First-principles data

## zinc-blende ZnS (space group F-43m), +2% biaxial strain in the (001) plane
GLLB-SC results
calculated band gap E_g: 3.5 eV
measured: unstrained ZnS (β, F-43m): band gap = 3.54 eV (300 K)

## BN (space group F-43m), +1% biaxial strain in the (111) plane
DFT (PBEsol) results
calculated band gap E_g: 4.3 eV
measured: unstrained BN (cubic, F-43m): band gap = 6.4 eV

## zinc blende BP (space group F-43m, #216)
HSE06@PBE results
calculated band gap E_g: 2.0 eV
measured: band gap = 2.0 eV (adamantine, 300 K)

## BaPb3Se4 (space group Pm-3m)
HSE06@PBE results
calculated band gap E_g: 0.9 eV

## GaN2Y (space group P3m1, #156), in the InGaN2 lattice
DFT (PBEsol) results
calculated band gap E_g: 1.2 eV

## BaCd2P2 (space group P-3m1)
HSE06@PBE results
calculated band gap E_g: 1.5 eV
measured: band gap = 1.51 eV (extrapolated with Varshni's formula, for 0 K, by photoluminescence)

## galena (PbS)
GW (G0W0@PBEsol) results
calculated band gap E_g: 0.6 eV
measured: band gap = 0.42 eV (NaCl type, 300 K, direct)

## ZnO (space group F-43m)
SCAN results
calculated band gap E_g: 1.1 eV
measured: band gap = 3.27 eV (zinc blende)

## rutile O2Sn, ε_biax = -3% in the (001) plane, all other strains zero
revTPSS results
calculated band gap E_g: 1.5 eV
measured: unstrained O2Sn (rutile, P42/mnm): band gap = 3.5 eV

## ordered Sc0.5Al0.5N (space group P3m1, #156), (0001) biaxial strain, ε = +2.4%
GW (G0W0@PBE) results
calculated band gap E_g: 3.8 eV

## 6H-CSi, uniaxial [0001] strain of -0.8%
GFN1-xTB (tight binding) results
calculated band gap E_g: 2.3 eV
measured: unstrained CSi (6H, P63mc): band gap = 2.9 eV (300 K, indirect)

## wurtzite AsB (space group P6_3mc, #186)
GW (G0W0@PBE) results
calculated band gap E_g: 1.7 eV
measured: AsB (zincblende, F-43m): band gap = 1.83 eV (single crystal, UV-Vis transmission)

## 2H-CuInO2
PBE+D2 results
calculated band gap E_g: 0.4 eV

## KTe2Y (space group R-3m, #166), in the KLaTe2 lattice
hybrid DFT (HSE06) results
calculated band gap E_g: 2.3 eV

## ZrSiC2 (space group R3m), +2.25% uniaxial strain along [0001]
mBJ results
calculated band gap E_g: 1.4 eV

## zinc blende CdSe (space group F-43m, #216), (111) biaxial strain, ε = +2.4%
PBE0@PBE results
calculated band gap E_g: 1.8 eV
measured: unstrained CdSe (sphalerite, F-43m): band gap = 1.7 eV (300 K, direct)